According to GGA-PBEsol, α-AgGaO2 (remark: doubtful) has a mh* (harmonic average over directions) of 0.648 mₑ. At the GGA-PBEsol level, hexagonal CuCNS [P63mc] shows a mh* (harmonic average over directions) of 0.717 mₑ. At the WC level, hexagonal ZnS shows a mh* (harmonic average over directions) of 0.452 mₑ, an arithmetic mean of the Voigt and Reuss shear moduli of 32.85 GPa, a Hill-averaged Young's modulus of 85.70 GPa, a C11 of 115.2 GPa, a C12 of 52.43 GPa and a C13 of 45.23 GPa. In the lab, ZnS (P63mc) shows a hole mass of 0.49 m_e (in the basal plane, top), a shear modulus of 33.3 GPa (single crystal), a Young's modulus of 87.3 GPa (single crystal), a C11 of 131.2 GPa, a C12 of 59 GPa (single crystal, ultrasonic) and a C13 of 46 GPa (single crystal, ultrasonic). According to vdW-DF2, Mg3ZnSe4 [P-43m] has a mh* (harmonic average over directions) of 0.411 mₑ, an arithmetic mean of the Voigt and Reuss shear moduli of 19.05 GPa, a Hill-averaged Young's modulus of 49.89 GPa, a C11 of 58.88 GPa, a C12 of 35.88 GPa and a C44 of 26.73 GPa. According to rSCAN, rock-salt SrO has a mh* (harmonic average over directions) of 0.882 mₑ. At the PBEsol+D3(BJ) level, La4Se3S3 [Pm] (1 + 1 superlattice) shows a mh* (harmonic average over directions) of 0.761 mₑ. According to GGA-PBEsol, tetragonal Ba2MoWO8 [I-4] (1/1 superlattice) (remark: doubtful) has a mh* (harmonic average over directions) of 3.001 mₑ. According to LAK, CsSnI3 [R3m] (remark: doubtful: the k-mesh, or the interpolation on it, may be too coarse) has a mh* (harmonic average over directions) of 0.059 mₑ. According to vdW-DF2, SrCu2O2 [I41/amd] has a mh* (harmonic average over directions) of 1.000 mₑ. According to r²SCAN, monoclinic CaMgSn2O6 [C2/m] (2/2 superlattice) (remark: doubtful) has a mh* (harmonic average over directions) of 3.329 mₑ. According to GGA-PBEsol, orthorhombic AlGaSSe2 [Imm2] (1/1 superlattice) has a mh* (harmonic average over directions) of 0.378 mₑ and a 50th-percentile optical transition energy of 5.557 eV. At the GGA-PBEsol level, trigonal SrCaMgH6 [P-3m1] (2/2 superlattice) shows a mh* (harmonic average over directions) of 0.403 mₑ, an arithmetic mean of the Voigt and Reuss shear moduli of 42.26 GPa, a Hill-averaged Young's modulus of 99.44 GPa, a C11 of 104.2 GPa, a C12 of 17.03 GPa and a C13 of 28.85 GPa. At the r2SCAN+rVV10 level, orthorhombic RbTlF2 [Pmmn] (2/2 superlattice) (remark: doubtful) shows a mh* (harmonic average over directions) of 1.605 mₑ. According to r2SCAN+D3(BJ), SiGeS4 [P21] has a mh* (harmonic average over directions) of 1.559 mₑ. At the r2SCAN-L level, trigonal NaAgCdS2 [P3m1] (remark: doubtful) shows a mh* (harmonic average over directions) of 0.344 mₑ. According to SOGGA, MgHgS2 [I-42d] has a mh* (harmonic average over directions) of 0.461 mₑ. At the WC level, trigonal GdLuO3 [P-3m1] (2/2 superlattice) shows a mh* (harmonic average over directions) of 0.992 mₑ and a maximum spin magnetic moment on a single atom of 6.879 μB. At the mBJ level, tetragonal InP [P42/mnm] shows a mh* (harmonic average over directions) of 0.345 mₑ. In the lab, InP (F-43m) shows a hole mass of 0.56 m_e (300 K). At the GGA-PBEsol level, monoclinic Zn2Cd2SSeTe2 [C2] (1/1 superlattice) shows a mh* (harmonic average over directions) of 0.208 mₑ.